First-principles data

[r2SCANh] AlGa4InAs6 (#156): calculated minimum direct energy gap = 1.053 eV
[PET-OMat-S (machine-learned potential)] manganese bismuth (#194): cell volume per atom = 23 Å^3/atom [experiment: volume 24.50 Å³/atom (diffraction)]
[GGA-PBEsol] Fe2GaN (P21), +1% biaxial strain in the (010) plane: length of lattice vector a = 4.405 angstrom, b = 4.612 angstrom, c lattice constant = 4.433 angstrom, mass per unit volume = 7.732 g/cc, ⟨d_NN⟩ = 1.940 angstrom, minimum first-shell coordination distance d_min of Ga = 2.194 angstrom
[rev-vdW-DF2] PbSiCSn (Pmm2): cell volume per atom = 23 Å^3/atom
[GGA-PBEsol] Zn2SSe (#160), uniaxial [0001] strain of +2.4% (remark: doubtful): direction-averaged optical dielectric constant = 6.765, zero-frequency electronic refractive index (directional average) = 2.601
[GFN1-xTB (tight binding)] h-BN (P63/mmc), +1.5% biaxial strain in the (0001) plane, other dimensions held: strain energy per atom = 13.35 meV atom⁻¹, average of the two in-plane principal stresses (tension taken as positive) = 14.96 GPa
[GGA-PBE] NbCrPbCaO6 (#216): electron band mass = 0.59 m_0
[PBEsol+D3(BJ)] AlIn3N4 (#6), +1.5% isotropic strain within the (001) plane: electron band mass = 0.07 m_0
[GGA-PBE] Bi2VBa (#139): density of electronic states g(E) within roughly 0.2 eV on either side of the Fermi level = 0.830 states/eV per atom, largest on-site spin moment = 2.057 Bohr magnetons
[GGA-PBEsol] Cs2CoO2 (I4/mmm): mass per unit volume = 4.646 g/cc, ⟨d_NN⟩ = 2.247 angstrom, length of lattice vector a = 4.300 angstrom, c lattice constant = 13.79 angstrom, mean bond length between the Co site and its 2 nearest neighbours = 1.705 angstrom
[MACE-MPA-0 (machine-learned potential)] SnGeSi2O8 (#5): cell volume per atom = 17 Å^3/atom
[r²SCAN] Cr3Hf2CN4 (#166): E_form = -1.1 eV per atom
[LDA] Ge2ZrSnO6 (#123): stiffness matrix element C33 = 344.0 GPa, stiffness matrix element C44 = 52.33 GPa
[r²SCAN] R8 silicon, +1% isotropic strain within the (0001) plane (remark: without LO-TO splitting): top zone-centre optical mode = 466 cm-1 [experiment: unstrained Si (Fd-3m): highest zone-centre phonon 520 cm⁻¹ (Raman scattering)]
[PET-MAD-S 1.6 (machine-learned potential)] Al2Ga3As4Sb (#160), +0.8% isotropic strain within the (0001) plane: strain energy per atom = 1.267 meV atom⁻¹, average of the two in-plane principal stresses (tension taken as positive) = 1.054 GPa
[PET-OMat-S+D3(BJ) (machine-learned potential)] MoSeTe (#160), -1.2% isotropic strain within the (0001) plane (remark: without LO-TO splitting): top zone-centre optical mode = 324 cm-1
[r²SCAN] Zn2CdMg3O6 (#6): length of lattice vector a = 5.698 angstrom, b = 3.273 angstrom, c lattice constant = 8.053 angstrom, mass per unit volume = 4.556 g/cc, ⟨d_NN⟩ = 1.977 angstrom, lattice angle β of the conventional cell = 90.04 °
[GGA-PBE] Pt11Fe2Mn2Ge5 (#166): largest on-site spin moment = 3.720 Bohr magnetons
[rVV10] PtGeSe2 (#99): mass per unit volume = 7.651 g/cc, ⟨d_NN⟩ = 2.575 angstrom, length of lattice vector a = 4.810 angstrom, c lattice constant = 3.992 angstrom, mean bond length between the Pt site and its 4 nearest neighbours = 2.508 angstrom
[SevenNet-0 (machine-learned potential)] Al2Zn2CdO6 (#160): cell volume per atom = 12 Å^3/atom
[HSE06@PBE] AlB2N3 (Amm2), at 2 GPa: calculated bandgap energy = 4.7 eV
[PET-OMat-S (machine-learned potential)] Zn3Cd5SSe7 (#160): lowest optical phonon frequency at Γ (imaginary shown as negative) = 19.13 cm-1
[PBE+D3(BJ)] alpha-calcium pentafluoroaluminate (#15), shear strain of +3% between the [001] and [010] directions (remark: doubtful): harmonic mean of the directional hole effective masses = 5.234 m_0
[LDA] VSnS4 (P3m1), -0.75% biaxial strain in the (0001) plane: largest on-site spin moment = 1.246 Bohr magnetons